Computed values

crystal	space group	case	method	result	measured
monoclinic K₂Mn₄S₅	No. 12	-	r2SCAN	largest local moment 3.94 Bohr magnetons; μ_0M_s 0.00 T	-
trigonal LiLuTe₂	No. 164	-	DD-r2SCANH with spin-orbit coupling	DD-r²SCANH direct–fundamental gap difference Eg,dir − Eg 1.14 eV	-
tetragonal FeO(SO₄)	No. 85	-	r2SCAN	formation energy per atom -1.26 eV/atom	-
double perovskite Ba₂FeWO₆	No. 225	-	HSE06	largest local moment 3.51 Bohr magnetons; μ_0M_s 0.00 T; min(E_non-FM) − EFM -15 meV per magnetic atom	Ba2FeWO6 (I4/m): ordered moment 3.49 μB (for Fe, 10 K, neutron powder diffraction)
tetragonal CuO (copper monoxide)	No. 84	-	r2SCAN	largest local moment 0.62 Bohr magnetons; μ_0M_s 0.29 T; Fermi-level spin polarization magnitude 8 %	CuO (C2/c): ordered moment 0.65 μB (for Cu)
tetragonal SrBiO₂Cl	No. 123	-	r2SCAN+rVV10	formation energy per atom -2.20 eV/atom	-
monoclinic CuPdF₄	No. 12	-	r2SCAN	formation energy per atom -1.61 eV/atom	-
Fe2TiSi	Fm-3m	-	r2SCAN	theoretical direct gap Eg^dir 0.84 eV	Fe2TiSi (full Heusler L2_1, Fm-3m): band gap 0.4 eV (film, 300 K, optical absorption)
rhombohedral BiB₃O₃S₃	No. 146	temperature: 300, carriers: electrons, doping: 19	phonons at Γ and the response to a field (r2SCAN+rVV10)	static dielectric constant used in AMSET 9.5; effective PO phonon energy ħω_PO 29 meV	-
monoclinic Ba₂CeNbO₆ (barium cerium niobate)	No. 12	-	r2SCAN+U	formation energy per atom -3.40 eV/atom	-
monoclinic BeP₂O₆ (beryllium polyphosphate)	No. 5	-	DD-r2SCANH	theoretical Eg 11.44 eV	-
hexagonal CsCoCl₃ (cesium trichlorocobaltate(II))	No. 194	-	a test of r2SCAN's magnetic order (no splitting calculated)	average altermagnetic spin splitting (HSE06) 0.000 eV	-